Calculated properties

compound, symmetry, system, method, remark, result, measured
SbSiTe3, R-3, -, evGW0 from r²SCAN, -, minimum vertical QP gap in eigenvalue-only self-consistent GW with fixed W (evGW0) 1.06 eV, "band gap 0.6 eV (powder, optical absorption edge)"
BaMn2O3, Immm, -, the RPA on the volume (on r²SCAN's orbitals), -, V_RPA 14.21 A^3/atom, volume 14.23 Å³/atom (diffraction)
Fe21Al2B6, Fm-3m, -, PBEsol+DMFT at 600 K with a fixed double counting, -, "smaller of the magnetic-ion shares of the valence and conduction band edge states in DMFT, taken as 0 when no gap exists or a wide band sets it 0.00 %; mean long-time local moment on iron in dynamical mean-field theory 1.23 Bohr magnetons", -
Sr3Al2O6, I4/mmm, -, r²SCAN, -, ρ_calc 4.83 g/cm3; decomposition energy ΔEd (compound minus competing phases) 43 meV/atom; cohesion energy 5.86 eV atom⁻¹, -
NbVCl6, P2/m, -, r²SCAN+U+rVV10, -, net spin moment 0.00 μ_B/atom, -
GdZrF7, P21, -, HSE, -, calculated minimum direct band gap 8.55 eV, -
HgBeTe2, I-42d, -, HSE, -, calculated minimum direct band gap 1.83 eV; calculated band gap with SOC 1.54 eV, -
Ba3As14, P21/c, -, r²SCAN, -, formation energy -0.57 eV atom⁻¹, -
BaBS3, P1, -, HSE, -, calculated band-gap energy 2.50 eV, -
ordered CdTe0.2Se0.8, I-4, -, r²SCAN+rVV10, -, K0 51 GPa, -
Ta3AlC, Cmcm, (130) face, r²SCAN, -, surface energy γ 2.33 J m⁻², -
RbHSeO3, P-1, -, r²SCAN, -, net spin moment 0.00 μ_B/atom, -
MnOs3, P63/mmc, -, r²SCAN, -, calculated band-gap energy 0.00 eV, -
petedunnite (CaZnSi2O6), -, -, GLLB-SC, -, calculated minimum direct gap minus fundamental gap from GLLB-SC 0.07 eV, -
cubic perovskite strontium nickelate, -, (221) face, r²SCAN, -, surface energy γ 0.95 J m⁻², -
lithium perchlorate, Pnma, -, r²SCAN, -, formation energy -0.65 eV atom⁻¹, formation enthalpy -381 kJ/mol (298.15 K)
Al3O3N, R-3m, -, r²SCAN, -, net spin moment 0.00 μ_B/atom, -
HfMn3, P3m1, -, r²SCAN, -, net spin moment 0.00 μ_B/atom, -
Li3Ni4SbO8, C2/m, -, HSE, -, largest site-resolved magnetic moment 1.69 Bohr magnetons; saturation magnetization 0.31 T; energy advantage of parallel spin alignment over the best alternative arrangement -48 meV per magnetic atom, -
PbMgO3, R3c, (11-26) face, r²SCAN, may be polar, surface energy γ 1.41 J m⁻², -
Li2CdGeS4, I-4, -, AFQMC on cohesion (with the RPA's size correction), -, AFQMC atomization energy per atom 3.583 eV atom⁻¹; correlation fraction of the cohesive energy (E_coh^corr/E_coh) 36 %, -
ScCu2, I4/mmm, -, r²SCAN, -, K0 112 GPa, -
Cd4BeTe5, Imm2, -, HSE, -, calculated minimum direct band gap 1.83 eV, -
Mg2Cd3TeS4, I-4m2, -, AMSET (on r²SCAN's bands), -, μe in the photovoltaic cell 191.0 cm2/V·s; hole mobility μp in the solar cell 23.4 cm2/V·s, -
Fe3Co4Si, I4/mmm, -, r²SCAN, -, ρ_calc 7.97 g/cm3; decomposition energy ΔEd (compound minus competing phases) 13 meV/atom; cohesion energy 5.00 eV atom⁻¹; DOS(EF) 0.23 per eV per atom, -
TiCo5, Cmmm, compare: mixture, LDA against the same mixture relaxed again, -, formation energy with respect to competing phases (LDA) -52 meV/atom, -
Mo2TeS3, P3m1, -, r²SCAN+rVV10, -, calculated band-gap energy 0.27 eV, -
Mg4PdPt, I422, -, r²SCAN, -, shear modulus 35 GPa; Young's modulus (Y) 90 GPa, -
MnGa, R-3m, -, r²SCAN, -, formation energy -0.17 eV atom⁻¹, -
SiTeS, P21/c, -, r²SCAN+rVV10, -, formation energy -0.39 eV atom⁻¹, -
NiIn5, Pmma, -, r²SCAN, -, formation energy -0.07 eV atom⁻¹, -
Ti3Si2, P4/mbm, -, r²SCAN, -, shear modulus 112 GPa; Young's modulus (Y) 270 GPa, -